Simulation summary

With DFT (PBEsol), we obtain for HfSn2SiO8 in Immm a lattice parameter along the a axis of 6.164 Å, a cell length b of 6.540 Å, a unit-cell parameter c of 6.645 Å, a density of 7.091 g cm⁻³, an average nearest-neighbor distance of 1.910 Å and a mean separation ⟨d⟩ between tin and its 6 closest neighbors of 2.063 Å.

With DFT (r2SCAN), we obtain for a (110) slab of SrAuAs in #109 (7.7 Å thick film) an ionization energy of 3.8 eV.

Calculations on germanium at the gallium position (4-fold site) in Ca2Ag4ZnGa3 in #21 (substitution level 1/9) with BEEF-vdW (remark: doubtful: it includes the strain energy of another functional's geometry) yield an energy of substitution of 0.3 eV.

Calculations on a neutral zirconium-on-hafnium antisite in Hf2ZrTiSi8 in #21 (24-atom supercell, elemental reference states) with revTPSS (remark: doubtful: it includes the strain energy of another functional's geometry) yield a formation enthalpy of -0.1 eV.

With v2-sregTM, we obtain for a (100) slab of InSn3 in #139 (7.0 Å thick film) a work function Φ of 4.0 eV.

With DFT (r2SCAN), we obtain for arsenic at the selenium position in Sn3Ge4SeTe6 in #160 (substitution level 1/4) a lattice parameter along the a axis of 4.244 Å, a unit-cell parameter c of 78.94 Å, a doped-site bond distance d_avg, averaged over the 6 nearest neighbours of 2.916 Å and a per-atom volume change ΔV/V_0 of -0.792 %.

With hybrid DFT (HSE06), we obtain for gallium at the tin position in RhSn2 in #140 (substitution level 1/16) an energy of substitution of 0.0 eV.

Calculations on Br4I3Cl in #44 with PBEsol+D3(BJ) (remark: doubtful: it includes the strain energy of another functional's geometry) yield a mixing enthalpy with respect to Cmcm BrCl and Cmcm BrI of -6.399 meV atom⁻¹.

With hybrid DFT (HSE06), we obtain for BeCdSe2 in #33 a lattice parameter along the a axis of 6.786 Å, a cell length b of 8.024 Å, a unit-cell parameter c of 6.516 Å, a density of 5.229 g cm⁻³, an average nearest-neighbor distance of 2.339 Å and a minimum atomic pair distance r_min of 2.231 Å.

With DFT (PBEsol), we obtain for a (001) slab of Sc2Ti2CBi2 (around 15 Å in thickness, indices relative to the ordered structure's axes, outermost Sc exchanged for Hf) a calculated bandgap energy of 0.0 eV.

With PBEsol+U, we obtain for Li2UBr6 in #12 a maximum site-projected spin moment of 2.077 μB.

Calculations on tin at the bismuth position in Cs3Bi2 in #15 (doped with 12.5% tin) with DFT (r2SCAN) yield a near-Fermi-level density of states (DOS, window half-width ≈ 0.4 eV) of 0.882 states/eV per atom.

With hybrid DFT (HSE06), we obtain for the (110) surface of Y2ZrAs3 in I4/mmm (11.3 Å film) a near-Fermi-level density of states (DOS, window half-width ≈ 0.2 eV) of 0.243 states/eV per atom.

With DFT (PBEsol), we obtain for a (110) slab of Cs2LiFeCl6 in #225 (14.1 Å thick film) (remark: not the ground state) an ionization energy of 6.2 eV.

With DFT (PBEsol), we obtain for a (110) slab of NbRhCuIn in #216 (8.9 Å thick film) a specific surface energy of 1.8 J/m^2.

Calculations on a neutral vacancy on the calcium sublattice in CaAuAgIn in #216 (32 atoms per supercell) with DFT (r2SCAN) yield a near-Fermi-level density of states (DOS, window half-width ≈ 0.4 eV) of 0.384 states/eV per atom.

Calculations on Sb substituting for Pd (10-fold site) in Pd3S in Cmcm (4.17% Sb) with DFT (LDA) yield a near-Fermi-level density of states (DOS, window half-width ≈ 0.4 eV) of 0.572 states/eV per atom.

With r²SCAN+SOC, we obtain for a neutral Y-on-Sc antisite in Y3Sc2 in R-3m (35-atom cell, Y-rich) (remark: doubtful: it includes the strain energy of another functional's geometry) a formation enthalpy of 0.2 eV.

Experiment gives Pt3Si (C2/m) a = 7.724, b = 7.767, c = 5.39 Å (on the paper's own axes) and a density of 17.56 g/cm³ (α, low-temperature, GePt3 type). Calculations on Pt3Si in #12 with DFT (r2SCAN) yield a lattice parameter along the a axis of 7.691 Å, a cell length b of 7.868 Å, a unit-cell parameter c of 5.393 Å, a density of 17.06 g cm⁻³, an average nearest-neighbor distance of 2.386 Å and a mean separation ⟨d⟩ between silicon and its 6 closest neighbors of 2.428 Å.

With DFT (r2SCAN), we obtain for a neutral vacancy on the nitrogen sublattice in Fe7GaN2 in #225 (40 atoms per supercell) a near-Fermi-level density of states (DOS, window half-width ≈ 0.4 eV) of 0.686 states/eV per atom, a spin polarization near the Fermi level of -64.22 % and a maximum site-projected spin moment of 3.108 μB.

With hybrid DFT (HSE06), we obtain for a (110) slab of HfTiSe4 in #74 (7.7 Å thick film) a calculated min. direct gap of 0.826 eV.

With hybrid DFT (HSE06), we obtain for a (10-10) slab of Sc2GeS in #166 (5.4 Å thick film) a near-Fermi-level density of states (DOS, window half-width ≈ 0.2 eV) of 0.427 states/eV per atom.

Calculations on a (100) slab of Ga2Al3As3Sb2 in #119 (8.3 Å thick film) with hybrid DFT (HSE06) yield a calculated min. direct gap of 1.650 eV.

With DFT (r2SCAN), we obtain for silver at the calcium position in pyrochlore calcium pyrotantalate (substitution level 1/8) a total magnetization of the cell of 1 μB and a maximum site-projected spin moment of 0.405 μB.

Calculations on Mn3Fe8Si5 in #221 with PET-OMat-S (machine-learned potential) yield a bulk modulus K of 276 GPa.

Calculations on a freestanding sheet of AuAsTe in #29 (layer count 1) with HISS yield an ionization energy of 5.2 eV.

Calculations on a (110) slab of Sc3Pd2Zn (with a thickness of about 9 Å) with BEEF-vdW yield a work function Φ of 3.7 eV.

Calculations on gallium at the aluminum position (site 2 of 2) in V12Al3Ge in #47 (substitution level 1/6) with optB88-vdW (remark: doubtful: it includes the strain energy of another functional's geometry) yield an energy of substitution of -0.1 eV.

With DFT (r2SCAN), we obtain for a (11-20) slab of KIrS2 in #166 (9.3 Å thick film) an electron affinity of 3.1 eV.

With v2-sregTM, we obtain for Lu substituting for Sc in ScNi2Ag in P4/mmm (12.5% Lu) (remark: doubtful: differences from other cells or methods may come from unequal k-meshes, smearings or other settings) a near-Fermi-level density of states (DOS, window half-width ≈ 0.4 eV) of 0.422 states/eV per atom.

Calculations on iodine at the sulfur position (site 2 of 3) in a sheet of MoVS3Se (doped with 16.7% iodine) with MGGAC yield a near-Fermi-level density of states (DOS, window half-width ≈ 0.4 eV) of 0.356 states/eV per atom.

With hybrid DFT (HSE06), we obtain for a neutral I vacancy (4-fold site) in Li2TlI3 in P-4m2 (48-atom cell) (remark: doubtful: a missing or small moment may come from starting with too little spin, or none) a calculated HOMO-LUMO energy gap ΔE_HL of 0.000 eV.